Simulation summary

crystal	symmetry	case	theory	remark	result	experiment
YAg3B	Pm-3m	in the unit cell of YRh3B	PBEsol	-	Poisson's ratio (Hill average) 0.384; longitudinal speed of sound in a polycrystal 5.925 km/s; transverse speed of sound in a polycrystal 2.572 km/s; elastic Debye temperature 356.4 K	-
Fe3GaB	Pm-3m	-	r2SCAN	-	density of states within about 0.2 eV of the Fermi level 0.807 states/eV per atom; spin polarisation near the Fermi level -53.24 %; largest spin moment on one atom 2.182 μB	-
CoFePt2Ni4	Pmmm	+1.6% biaxial strain parallel to (001)	LDA	-	density of states within about 0.2 eV of the Fermi level 1.339 states/eV per atom; spin polarisation near the Fermi level -60.82 %; largest spin moment on one atom 2.713 μB; energy relative to the unstrained cell 5.272 meV/atom; mean in-plane stress, positive in tension 4.761 GPa	-
ZrTaHf2N4	R-3m	in the unit cell of ZrTaNb2N4	PBE	-	density of states within about 0.2 eV of the Fermi level 0.339 states/eV per atom	-
AlB5N6	Cm	-3.6% biaxial strain in the (100) plane	LDA	-	longest distance from N to its first shell of neighbours 1.798 Å; strain normal to the (100) plane 1.513 %	-
BaSn2O3	P4/nmm	-	HSE06	-	computed band gap 0.00 eV	-
wurtzite AlP	P63mc	-	LDA	without LO-TO splitting	top optical phonon 440 cm-1	-
antiperovskite Fe3AlC	-	-	PBEsol	-	lowest optical phonon at the zone centre (negative if imaginary) 167.8 cm⁻¹	-
ZrVN2	R-3m	pressure: 6 GPa	r2SCAN	-	density of states within about 0.2 eV of the Fermi level 0.457 states/eV per atom; mean Fermi velocity 4.590 10⁵ m/s	-
SnSSe	P63mc	+1.5% biaxial strain parallel to (0001)	PBE0@PBE	-	computed band gap 1.92 eV	SnSSe (alloy, P-3m1): band gap = 1.59 eV (nanostructure, diffuse reflectance)
Na3Cl2I	P-3m1	+2.4% biaxial strain in the (0001) plane	PBE	-	volume 27.4 Å³/atom	-
ordered Ba0.5Sr0.5TiO3	Pmm2	-	PBE	without LO-TO splitting	top optical phonon 685 cm-1	-
rock-salt ZrN	Fm-3m	-	PBEsol	doubtful	density of states within about 0.2 eV of the Fermi level 0.317 states/eV per atom	-
B2 YZn	Pm-3m	-	PET-OMAD-S (machine-learned potential)	-	longitudinal speed of sound in a polycrystal 4.118 km/s; transverse speed of sound in a polycrystal 2.269 km/s; elastic Debye temperature 269.4 K	Debye temperature = 306.8 K (single crystal, from elastic constants, single-crystal elastic constants)
Li2CuO2	Immm	-	HSEsol	-	net moment 0.20 μB/atom	saturation moment per atom = 0.198 μB (single crystal, in a saturating field, 1.45 K, pulsed-field magnetization to 60 T)
calcite-type VBO3	-	+1% biaxial strain parallel to (0001)	PBEsol	-	volume 8.8 Å³/atom	unstrained VBO3 (R-3c): volume = 8.64 Å³/atom (diffraction)